Computed values

When B3Al2Sb5 in I-4m2 (-0.5% biaxial strain in the (001) plane) is calculated with PBE (remark: doubtful: the gap is so narrow that the bands may be crossed or inverted), the calculated minimum vertical band gap is 0.095 eV.
We ran PBE on CsCl-type CoTi and found that its net spin moment is 0.43 μ_B/atom.
We ran HSE03 on InAlO3 in R-3c, No. 167 and found that its calculated minimum vertical band gap is 3.272 eV.
When W2MoO9 in Cmmm (at 5 GPa) is calculated with PBE, the largest W–ligand distance in the first coordination shell is 1.907 Å and the dilatation ΔV/V is -2.774 %.
Experimentally, In2ZnTe4 (I-4) has a smallest direct gap of 1.87 eV (reflectivity). When defect chalcopyrite In2ZnTe4 is calculated with HSE06@PBE, the calculated minimum vertical band gap is 1.583 eV.
We ran AM05 on Nb2ZrHfO8 in Pmm2, No. 25 (remark: doubtful: the average over energy may be far from the value at the Fermi level itself, and can even change the other way) and found that its density of states within about 0.4 eV of the Fermi energy is 0.512 states/eV per atom.
When AgLi3 in Fm-3m, No. 225 is calculated with vdW-DF2 (remark: without LO-TO splitting), the top zone-centre optical mode is 364 cm^-1.
When Al3Ta2C4 in P6_3/mmc, No. 194 is calculated with PET-OMAD-S (machine-learned potential), the B0 is 214 GPa.
Experimentally, TiSrO3 (Pm-3m) has an electron mass of 1.8 mₑ (roughly, a density-of-states mass, at light doping, below 9 K, from the electronic specific heat, on Nb-doped single crystals). When TiSrO3 in P4mm, No. 99 (biaxially strained by -0.8% in the (001) plane) is calculated with r2SCAN, the electron effective mass m* is 0.61 m0.
In experiments on InN (F-43m), the band gap is 0.61 eV (zincblende, direct). We ran HSE06 on cubic InN and found that its calculated band-gap energy is 0.52 eV.
When GaAgRe2 in P4/mmm, No. 123 is calculated with PBE, the atomic volume is 15.3 A^3/atom.
We ran PET-MAD-S 1.6 (machine-learned potential) on CdSiAs2 in R3m, No. 160 (biaxially strained by -1.2% in the (0001) plane) and found that its strain energy Es is 2.196 meV/atom and its avg. in-plane stress (+ = tension) is -1.225 GPa.
When VNb2HfO8 in Cmmm, No. 65 is calculated with PBEsol, the atomic volume is 11.4 A^3/atom.
We ran MACE-MPA-0 (machine-learned potential) on SnTiMn2O6 in R3, No. 146 and found that its elastic stiffness coefficient c44 is 60.81 GPa, its Voigt-Reuss-Hill Poisson ratio ν_VRH is 0.325, its longitudinal sound speed in the polycrystalline material is 6.923 km/s, its isotropic aggregate VS is 3.524 km/s and its Debye temperature from elastic constants is 514.9 K.
In experiments on HfGeO4 (I41/a) at ambient pressure, a = 4.862, c = 10.497 Å (diffraction). We ran r2SCAN on HfGeO4 in I41/a (at 20 GPa) and found that its lattice constant a is 4.750 Å, its lattice parameter c is 10.16 Å, its crystal density is 9.130 g/cm³, its average distance from each atom to its closest neighbor is 1.803 Å, its minimum first-shell distance around Hf is 2.085 Å and its largest Hf–ligand distance in the first coordination shell is 2.175 Å.
When CuLaO3 in Pm-3m, No. 221 (initially P4/mmm) is calculated with WC (remark: doubtful: it includes the strain energy of another functional's geometry), the ΔEf is -2.07 eV per atom.